* AgCrSe2 (space group R3m, No. 160): r2SCAN rigidity modulus 26 GPa, Young's modulus (Y) 69 GPa
* W2Cl7 (space group C2, No. 5): r2SCAN+U+rVV10 spin polarisation of the current along its most favourable direction 0.0 %, max. AM spin splitting 0.00 eV, average altermagnetic (AM) splitting of opposite-spin bands 0.000 eV, altermagnetic (AM) stabilisation energy ΔE = min(E_non-AM) − min(EAM) -5.2 meV per magnetic atom
* KCuSe (space group Cmcm, No. 63): r2SCAN+rVV10 atomic volume 26.7 Å3/atom [lab value: KCuSe (P63/mmc): volume = 24.06 Å³/atom (diffraction)]
* Mn3GaN (space group P4/mmm, No. 123): r2SCAN formation energy -0.39 eV atom⁻¹
* Fe2Ir (space group P-3m1, No. 164): r2SCAN formation energy -0.17 eV atom⁻¹
* KLi3S2 (space group P-3m1, No. 164): r2SCAN+rVV10 mass density 1.92 g/cc, energy relative to competing phases 46 meV atom⁻¹, cohesive energy per atom 3.42 eV atom⁻¹
* BaFeO2F (space group Imma): r2SCAN net magnetization 0.00 μB/atom
* LaSb3F12 (space group R3m, No. 160): HSE06 calculated Eg^dir 6.55 eV
* NaEuTi2O6 (space group R3, No. 146): r2SCAN atomic volume 12.1 Å3/atom
* EuH2P2O5 (space group Amm2, No. 38): r2SCAN+U, with Eu²⁺ and U = 5 eV energy gap Eg including the 4f states at the r2SCAN+U level 3.55 eV
* Ca3Os2Ga2Si4 (space group Immm, No. 71): r2SCAN net magnetization 0.00 μB/atom
* Ti3Ru4As (space group P4/mmm, No. 123): r2SCAN atomic volume 14.1 Å3/atom
* Ti2ReFe (space group Fm-3m): PBE atomic volume 14.2 Å3/atom
* MnCrO4 (space group Cmcm, No. 63): PBE mass density 3.81 g/cc, energy relative to competing phases 38 meV atom⁻¹, cohesive energy per atom 5.17 eV atom⁻¹, electronic density of states at the Fermi level N(EF) 0.06 per eV per atom
* KCuGaF6 (space group P4mm, No. 99): r2SCAN atomic volume 13.8 Å3/atom [lab value: KCuGaF6 (P21/c): volume = 13.52 Å³/atom (diffraction)]
* Mn2ReO6 (space group P42/mnm, No. 136): r2SCAN atomic volume 10.4 Å3/atom
* orthorhombic perovskite YbCrO3: r2SCAN max. AM spin splitting 0.09 eV, average altermagnetic (AM) splitting of opposite-spin bands 0.010 eV, altermagnetic (AM) stabilisation energy ΔE = min(E_non-AM) − min(EAM) 4.2 meV per magnetic atom
* ScRh2Al (space group Fm-3m, No. 225): the RPA on formation and cohesion (on PBE's orbitals) RPA-calculated E_form -1.11 eV atom⁻¹, cohesive energy in the random-phase approximation 5.56 eV atom⁻¹
* LiPrPtSn (space group P63mc): HSE06 (remark: 4f levels left out) calculated E_gap 0.00 eV
* V2ReRu9 (space group R3m): r2SCAN net magnetization 0.00 μB/atom
* Ra3Mo2O5N2 (space group I4/mmm, No. 139): r2SCAN maximum magnetic moment on an individual atom 0.38 μ_B, spontaneous magnetization 0.00 T, energy of the lowest non-ferromagnetic order relative to the ferromagnetic state -111 meV per magnetic atom
* Re4CoIr (space group Amm2, No. 38): r2SCAN rigidity modulus 182.7 GPa, Young's modulus (Y) 469 GPa
* NiTiN (space group P4/nmm): r2SCAN incompressibility 240 GPa
* elpasolite Cs2NaScBr6: r2SCAN calculated E_gap 3.55 eV